cubic (3C) Ga3InN4 layer with a thickness of 20 µm and a doping density of 2 × 10¹⁵ cm⁻³; Band-to-band tunnelling model with HSE06 gap and PBE momentum matrix elements; log10 tunnel current at BV: -10.6 A/cm²
monoclinic Cl6CoIr (C2/c, no. 15); HSE; calculated minimum direct energy gap: 2.42 eV
rhombohedral Al2Ir2O7Zn (R3m, no. 160); TASK; calculated E_g^dir − E_g (TASK): 0.14 eV
triclinic Br6CsCuSn (P1, no. 1); r²SCAN+rVV10; net magnetization: 0.0 μB/atom
tetragonal niobium arsenide (I4_1md, no. 109); r²SCAN; volumetric mass density: 7.92 g/cc; ΔE vs. competing phases: -107 meV atom⁻¹; cohesion energy: 5.44 eV atom⁻¹; D(E_F): 0.06 per eV per atom [measured: density = 7.93 g/cm³ (tetragonal)]
mixed ClSi–SiBr dimer structure (ε = +1.5%); Quantum ESPRESSO (PBE, equivalent core); right-atom Si 2p core level shift: 0.53 eV
TiN: the TiN(001) surface with 1 N and 4 O added, structure a7f09b; our DFT code (PBEsol); total energy change from the initial state: -5.51 eV
tetragonal Ni2P2Tm (I4/mmm, no. 139); r²SCAN; volumetric mass density: 8.54 g/cc; D(E_F): 0.28 per eV per atom
GdOCl (P4/nmm); r²SCAN; net magnetization: 0.0 μB/atom
rhombohedral ordered PbTe0.5Se0.5 (R-3m, no. 166); HSE; calculated minimum direct energy gap: 0.94 eV [measured: PbTe0.5Se0.5 (alloy, Fm-3m): band gap = 0.3 eV (300 K, optical gap)]
C in 700 nm of Ga21In15N36, doped to 1e17 cm⁻³; drift-diffusion with HSE06 capture coefficients and PBE+U band edges corrected to HSE06; V_oc: 1.37 V
ZrOs (Pm-3m), (211) surface; GGA-PBE; surface formation energy: 2.5 J m⁻²
SnS grown in a hydrogen ambient (10^−2.5 bar, 400 °C, anion share 1) with Na at a doping level of 10^20.1 cm⁻³ and given a post-growth anneal at 275 °C; VASP (PBEsol) (remark: hydrogen from H2 or its compound with the anion, whichever gives it the lower chemical potential; in holes, at the solubility limit); log10 of the maximum achievable doping in cm⁻³: 20.31
barium–oxygen defect pair in the Al9Ga27N36 lattice; HSE06 configuration-coordinate curves (equal parabolas), with PBE+U band edges corrected to HSE06; energy barrier for hole capture: 0.212 eV
LiEuF3 (Pm-3m); r²SCAN; highest magnetic moment on any atom: 6.86 Bohr magnetons; saturation magnetic polarisation J_s: 1.46 T; lowest energy among non-FM spin configurations, referenced to FM: 4 meV per magnetic atom
NaVO3·H2O (P21); r²SCAN; enthalpy of formation: -1.9 eV atom⁻¹